Calculated properties

CuAu-ordered GaAlN2 in P-4m2; PBE+D3; calculated min. direct gap 2.753 eV
cubic Sr3PbTe4 in Pm-3m; DFT (LDA); calculated band gap 1.00 eV
9R Li in R-3m; DFT-PBEsol; ρ(300 K) 10.2 μΩ-cm; vs experiment: Li (bcc, Im-3m): resistivity = 8.55 μΩ cm (273 K)
tetragonal ScInN2 in I-42d; DFT-PBEsol; zero-frequency electronic refractive index (directional average) 2.603; optical anisotropy Δn (n_e − n_o) 0.012
beta-LiAl, uniaxial [111] strain of +3%; DFT-PBEsol; near-Fermi-level density of states (DOS, window half-width ≈ 0.2 eV) 0.181 states/eV per atom; average band velocity magnitude at E_F 5.782 10⁵ m/s; directionally averaged bare plasma frequency 3.185 eV; intraband plasma frequency ω_p (E ∥ c) 3.647 eV; direction-averaged ρλ 33.02 10⁻¹⁶ Ω m²; ρλ perpendicular to the c-axis 40.98 10⁻¹⁶ Ω m²
trigonal ZrSiC2 in P3m1; DFT-PBEsol (remark: doubtful); effective mass of electrons 0.25 m0
tetragonal TiSiC2 in P-4m2; PBEsol on HSE06 bands + spin-orbit coupling (remark: doubtful); mean mobility of electrons over crystal directions at 300 K 738.6 cm²/Vs; μ_e in the basal plane at 300 K 456.9 cm²/Vs; μ_p at 300 K (isotropic average) 177.0 cm²/Vs; out-of-plane (c-axis) hole mobility at 300 K 314.1 cm²/Vs
cubic RuPtAgAl in F-43m; rVV10; E_form -0.14 eV atom⁻¹
cubic AuGa2 in Fm-3m, at a pressure of 2.5 GPa; PBE+D3 (remark: without LO-TO splitting); highest optical phonon frequency at Γ 162 cm⁻¹
Co2ZrSi2 in I4/mmm; PET-OMAD-S (machine-learned potential); atomic volume 13.1 Å³ per atom
AlSb, under biaxial strain of -1.5% in the (110) plane; DFT-PBEsol; Voigt–Reuss–Hill shear modulus 29.26 GPa; VRH-averaged elastic modulus E 75.22 GPa; energy relative to the unstrained structure 4.409 meV/atom; average in-plane stress (tensile positive) -1.655 GPa; ν_H 0.285; vs experiment: unstrained AlSb (F-43m): shear modulus = 31.9 GPa, Young's modulus = 83 GPa (polycrystal, 298 K), Poisson's ratio = 0.268 (isotropic average of measured elastic constants)
fluorite CaF2, uniaxial [001] strain of +1%; GW (G0W0 from PBE); calculated band gap 10.63 eV; vs experiment: unstrained CaF2 (Fm-3m): band gap = 12.6 eV
Na4MgZn3As4 in I-42m; DFT-PBEsol; density 4.117 g/cm^3; mean NN distance 2.728 Å; lattice parameter a 5.906 Å; unit-cell parameter c 14.15 Å; average distance from Mg to its 4 nearest neighbors 2.627 Å; average distance from Zn to its 4 nearest neighbors 2.586 Å
tetragonal BiGaN2 in P-4m2; DFT-PBEsol; frequency of the lowest Γ-point optical mode (negative values denote imaginary frequencies) 117.9 cm⁻¹
tetragonal TaAl2 in I4/mmm; DFT-PBE; calculated band gap 0.00 eV
trigonal PtCu2 in P-3m1; DFT-r2SCAN; atomic volume 13.0 Å³ per atom